Q: What does r²SCAN give for In$_{3}$Ga$_{4}$P$_{6}$As [#160] ((0001) plane strained biaxially by -1.5%) (remark: without LO-TO splitting)?
A: The highest-frequency Γ mode without LO–TO splitting is 387 cm-1.

Task: estimate the r²SCAN result for KTaAs$_{2}$ [#122] (remark: without LO-TO splitting).
Answer: highest-frequency Γ mode without LO–TO splitting 300 cm-1

Task: estimate the r²SCAN result for barium orthosilicate [#70] (remark: without LO-TO splitting).
Answer: highest-frequency Γ mode without LO–TO splitting 875 cm-1
As measured, Ba2SiO4 (Pnma) has a highest zone-centre phonon of 910 cm⁻¹ (powder, Raman).

Q: What does PBEsol give for NaO$_{4}$Cl [#121] (remark: doubtful; without LO-TO splitting)?
A: The highest-frequency Γ mode without LO–TO splitting is 1078 cm-1.

Q: What does HSE06 give for Ru$_{3}$CN$_{2}$ [#38] (remark: without LO-TO splitting)?
A: The highest-frequency Γ mode without LO–TO splitting is 720 cm-1.

Q: What does r²SCAN give for CsNaCrCl$_{6}$ [#149] (remark: without LO-TO splitting)?
A: The highest-frequency Γ mode without LO–TO splitting is 333 cm-1.

Q: What does MACE-MPA-0 (machine-learned potential) give for Cd2HgSeTe2 [Cm] (remark: without LO-TO splitting)?
A: The highest-frequency Γ mode without LO–TO splitting is 157 cm-1.

Task: estimate the PBEsol result for B2 rhodium aluminide ((110) plane strained biaxially by -2%) (remark: without LO-TO splitting).
Answer: highest-frequency Γ mode without LO–TO splitting 332 cm-1

Q: What does PET-OMat-S (machine-learned potential) give for MgCdSn2P4 [I-4] (remark: without LO-TO splitting)?
A: The highest-frequency Γ mode without LO–TO splitting is 349 cm-1.

Q: What does rev-vdW-DF2 give for WSSe [R3m] (+1.5% biaxial strain in the (0001) plane, other dimensions held) (remark: without LO-TO splitting)?
A: The highest-frequency Γ mode without LO–TO splitting is 402 cm-1.
When WSSe (Janus 2H-type monolayer, P3m1) is measured, the highest zone-centre phonon is 423 cm⁻¹ (monolayer, 10 K, Raman).

Q: What does optB88-vdW give for B3 calcium telluride (remark: without LO-TO splitting)?
A: The highest-frequency Γ mode without LO–TO splitting is 170 cm-1.

Q: What does PBEsol give for VNb2C2 [Immm] (remark: without LO-TO splitting)?
A: The highest-frequency Γ mode without LO–TO splitting is 697 cm-1.

Task: estimate the PET-OMAD-S (machine-learned potential) result for tantalum diphosphide [#12] (remark: without LO-TO splitting).
Answer: highest-frequency Γ mode without LO–TO splitting 420 cm-1

Q: What does MACE-MPA-0 (machine-learned potential) give for CaCrF$_{6}$ [#166] (using the SrCrF$_{6}$ cell parameters) (remark: without LO-TO splitting)?
A: The highest-frequency Γ mode without LO–TO splitting is 544 cm-1.

Task: estimate the PET-MAD-S 1.6 (machine-learned potential) result for ZrAl3-type Pd$_{3}$In (biaxially strained by +2% in the (100) plane, cell otherwise fixed) (remark: without LO-TO splitting).
Answer: highest-frequency Γ mode without LO–TO splitting 176 cm-1

Task: estimate the PBEsol result for NaBe4Sb3 [R-3m] (remark: without LO-TO splitting).
Answer: highest-frequency Γ mode without LO–TO splitting 513 cm-1